DFT results

Measurements on Sr2TiO4 (I4/mmm) find a volume of 13.58 Å³/atom (diffraction). DFT-PBEsol predicts that Ruddlesden-Popper Sr2TiO4 (space group I4/mmm) has a volume of 13.4 Å³/atom. DFT-r2SCAN gives ZnSr$_{2}$O$_{3}$ (space group Pnma, No. 62) (+2% (100) biaxial strain) a theoretical smallest direct gap of 3.121 eV. PET-OMat-S (machine-learned potential) gives In$_{3}$AlN$_{4}$ (space group Pm$\bar{3}$m, No. 221) (remark: without LO-TO splitting) a highest zone-center phonon frequency of 520 cm-1. HISS+SOC predicts that Bi$_{4}$SnSe$_{7}$ (space group P$\bar{3}$m1, No. 164) (in the SnBi$_{4}$S$_{7}$ lattice) has a theoretical smallest direct gap of 0.376 eV. AM05 gives Al$_{3}$Cu$_{2}$PdZr$_{2}$Sc (space group Amm2, No. 38) a formation energy of -0.56 eV/atom. DFT-HSE06 predicts that AgAuAl2O4 (space group P-6m2) has a theoretical smallest direct gap of 2.693 eV. MACE-MPA-0+D3(BJ) (machine-learned potential) gives ZrSe$_{2}$Br$_{2}$ (space group C2/m, No. 12) (-1.2% (001) biaxial strain) a volume of 26.9 Å³/atom. DFT-PBEsol gives Ba4Cu2AsP (space group P2/m) a volume of 35.2 Å³/atom. DFT-PBEsol predicts that In$_{4}$NAs$_{3}$ (space group P3m1, No. 156) (in the In$_{4}$NP$_{3}$ lattice) has a theoretical band gap of 0.00 eV. optB88-vdW predicts that Zn$_{2}$Pb$_{3}$S$_{5}$ (space group R3m, No. 160) has a volume of 25.7 Å³/atom. DFT (LDA) predicts that RhYLiSb (space group F$\bar{4}$3m, No. 216) has a mean electron effective mass of 0.41 m_e. DFT (LDA) gives Hf2TiRu3Al6 (space group Imm2) a volume of 14.7 Å³/atom.